Calculated properties

We ran r2SCAN+rVV10 on NiPdAs4 (space group P21/c) and found that its magnetic moment is 0.0 μB per atom.
We ran r2SCAN on the copper thorium nitride CuTh2N3 (space group R-3m, no. 166) and found that its magnetic moment is 0.0 μB per atom.
When intermetallic TaAu2 (space group I4/mmm, no. 139) is calculated with r2SCAN, the crystallographic density Dx is 18.29 g/cm^3, the signed distance to the hull of all other phases (positive above) is 15 meV per atom, the E_coh per atom is 4.97 eV atom⁻¹ and the N(EF) is 0.53 per eV per atom.
We ran phonons alone in r2SCAN, at 300 K on intermetallic SrCu (space group Cmcm, no. 63) and found that its r2SCAN electron mean free path at 300 K is 12.2 nm.
We ran r2SCAN, from the optical spectrum on the yttrium copper silicide YCuSi (space group P6_3/mmc, no. 194) (wavelength: 633, thickness: 10) and found that its conduction-electron plasma energy is 2.87 eV.
When InGeTe3 (space group R-3, no. 148) is calculated with r2SCAN+rVV10, the computed band gap of the free-standing monolayer is 1.32 eV.
We ran at 0 K, r2SCAN on AlAgGeSe4 (space group I-4, no. 82) and found that its largest linear electro-optic coefficient at constant strain is 6.08 pm/V, its constant-strain EO figure of merit n³r in the most favorable direction is 99.9 pm/V and its maximum clamped EO figure of merit n³r/εr (εr in the field direction) is 11.22 pm/V.
We ran the Bethe-Salpeter equation (on r2SCAN's bands) on Cs2BaHg2F4 (space group C2/m) and found that its first bright exciton energy above S1 is 0.000 meV and its offset above S1 of the lowest singlet exciton that is not optically dark is 0.000 meV.
We ran r2SCAN, averaged at 300 K on indium(I) chloride (InCl) (space group Fm-3m, no. 225) and found that its avg. mh* is 0.36 m_e.
When diyttrium carbide (Y2C) (space group Fd-3m, no. 227) is calculated with r2SCAN+rVV10, the cell volume per atom is 23 Å3/atom. In experiments on Y2C (R-3m), the volume is 22.71 Å³/atom (diffraction).
We ran r2SCAN on TcOsAl2 (space group P4/nmm) and found that its formation energy is -0.5 eV atom⁻¹.
We ran r2SCAN on intermetallic TiReTc (space group P-3m1, no. 164) and found that its ⟨σ_abs⟩/V over the 700–1350 nm band for a small sphere in H₂O is 2.3 μm² per μm³ and its ⟨σ_abs⟩/V over the 400–700 nm band for a small sphere in H₂O is 8.0 μm² per μm³.